* tetragonal NaGaO<sub>2</sub> (space group I-42d, #122), -3% biaxial strain in the (100) plane: mBJ theoretical energy gap 5.5 eV
* cubic Co<sub>2</sub>MnSn (space group Fm-3m, #225): HSE06 (remark: doubtful; without LO-TO splitting) ω<sub>max</sub>(Γ) 226 cm-1
* monoclinic ordered Mg<sub>0.5</sub>Cd<sub>0.5</sub>S<sub>0.25</sub>Te<sub>0.75</sub> (space group Cm, #8): HSEsol theoretical E<sub>g</sub> (direct) 2.046 eV, harmonic mean of the directional hole effective masses 0.361 m0, G<sub>H</sub> 15.07 GPa, Hill-averaged Young's modulus 40.64 GPa, Poisson's ratio ν<sub>H</sub> in the Hill approximation 0.348, longitudinal wave speed c<sub>L</sub> in a polycrystal 3.729 km s⁻¹
* tetragonal Ca<sub>6</sub>Mg<sub>2</sub>Cu<sub>3</sub>Ag (space group I4mm, #107): PET-OMat-S (machine-learned potential) ΔE<sub>f</sub> -0.1 eV atom⁻¹
* cubic ordered Mg<sub>0.5</sub>Zn<sub>0.5</sub>InF<sub>3</sub> (space group Fm-3m, #225): r2SCAN lattice constant a 8.188 Å, density 5.244 g/cm3, ⟨d<sub>NN</sub>⟩ 2.204 Å
* tetragonal V<sub>2</sub>Ru<sub>3</sub>Cu (space group P4/mmm, #123): OFR2 theoretical energy gap 0.0 eV
* trigonal SnGe<sub>2</sub>STe<sub>2</sub> (space group P3m1, #156), at 4 GPa: r2SCAN volume change -9.533 %
* rock-salt GaAs (space group Fm-3m, #225): PBEsol+SOC theoretical energy gap 0.0 eV [observed: GaAs (phase not stated): band gap 1.4 eV (direct, absorption edge)]
* orthorhombic AlBNP (space group Pmm2, #25), -2% biaxial strain in the (010) plane: HSE06 lowest zone-center optical phonon frequency (negative if imaginary) 286.8 cm-1
* orthorhombic Al<sub>3</sub>P<sub>2</sub>As (space group Imm2, #44), at 1 GPa: r2SCAN volume 21 Å³ per atom
* rhombohedral CaYIrRh<sub>3</sub> (space group R3m, #160): PET-OMAD-S (machine-learned potential) ΔE<sub>f</sub> -0.6 eV atom⁻¹
* monoclinic Ti<sub>2</sub>MoC<sub>2</sub> (space group Cm, #8): SevenNet-l3i5 (machine-learned potential) largest normal-mode wavenumber at the simulation cell's Brillouin-zone center 624.4 cm-1
* orthorhombic SrInAlTeSe<sub>3</sub> (space group Aem2, #39): PET-MAD-S 1.6 (machine-learned potential) volume 31 Å³ per atom
* monoclinic ordered K<sub>1.5</sub>Rb<sub>0.5</sub>LiBi (space group Pm, #6): r2SCAN harmonic mean of the directional hole effective masses 1.766 m0, largest normal-mode wavenumber at the simulation cell's Brillouin-zone center 422.2 cm-1, alloy formation enthalpy from the Cmcm parent compounds Rb<sub>2</sub>LiBi and K<sub>2</sub>LiBi 2.504 meV per atom
* P2Se3 (space group P-3m1): MACE-MPA-0+D3(BJ) (machine-learned potential) C<sub>44</sub> 16.63 GPa, Poisson's ratio ν<sub>H</sub> in the Hill approximation 0.316
* rhombohedral BaPd<sub>2</sub>Sb (space group R-3m, #166): PBEsol volume 25 Å³ per atom
* tetragonal Zr<sub>2</sub>NiAl<sub>8</sub> (space group P4/mmm, #123): r2SCAN volume 16 Å³ per atom
* orthorhombic SrO<sub>2</sub> (space group Cmcm, #63), on the lattice of CaO2: PBEsol ⟨d<sub>NN</sub>⟩ 1.762 Å, ⟨d<sub>NN</sub>⟩ (Sr site, 8-fold coordination) 2.385 Å
* Sc3S2 (space group R-3m): PBEsol average DOS within approximately ±0.2 eV of the Fermi level 0.951 states/eV per atom, G<sub>H</sub> 47.99 GPa, Hill-averaged Young's modulus 122.1 GPa, C<sub>11</sub> 160.5 GPa, C<sub>12</sub> 35.23 GPa, C<sub>13</sub> 64.39 GPa
* trigonal RhCu<sub>2</sub> (space group P-3m1, #164): HSE06 volume 13 Å³ per atom
* Sr2AgAl (space group Fm-3m), on the lattice of Sr2AgZn: r2SCAN ⟨d<sub>NN</sub>⟩ 3.370 Å, ⟨d<sub>NN</sub>⟩ (Al site, 8-fold coordination) 3.370 Å
* trigonal MgCdZnS<sub>3</sub> (space group P3m1, #156), -2.4% biaxial strain in the (0001) plane: PBEsol volume 21 Å³ per atom
* tetragonal PbAgO<sub>2</sub> (space group P4/mmm, #123): HSE06 ΔE<sub>f</sub> -0.3 eV atom⁻¹
* LiNbO2 (space group P63/mmc), -2% uniaxial strain along [11-20]: r2SCAN+D3(BJ)-ATM volume 9 Å³ per atom [observed: unstrained LiNbO2 (P63/mmc): volume 9.66 Å³/atom (diffraction)]
* rhombohedral BaGa<sub>2</sub>H<sub>6</sub> (space group R3m, #160): HSE06+D3(BJ) average electron effective mass 0.89 m0
* BeO (space group F-43m), -3% biaxial strain in the (001) plane: r2SCAN E<sub>strain</sub> 16.40 meV per atom, average in-plane normal stress (+ tensile, − compressive) -12.92 GPa
* monoclinic Al<sub>4</sub>N<sub>2</sub>PAs (space group Pm, #6): HSE06 volume 15 Å³ per atom
* tetragonal YNbGa (space group P4/nmm, #129): HSE06 average DOS within approximately ±0.2 eV of the Fermi level 0.319 states/eV per atom
* triclinic ordered Hf<sub>0.5</sub>Zr<sub>0.5</sub>Ti<sub>4</sub>Mn (space group P-1, #2): r2SCAN average nearest-neighbor distance around Hf (CN = 14) 3.003 Å
* cubic YZrCu<sub>2</sub> (space group Fm-3m, #225): r2SCAN density 6.737 g/cm3, ⟨d<sub>NN</sub>⟩ 2.908 Å, lattice constant a 6.716 Å, ⟨d<sub>NN</sub>⟩ (Cu site, 8-fold coordination) 2.908 Å
* orthorhombic BiSe<sub>2</sub> (space group Ibam, #72): LDA (remark: without LO-TO splitting) ω<sub>max</sub>(Γ) 160 cm-1
* FePtNi (space group I4mm): PBEsol volume 12 Å³ per atom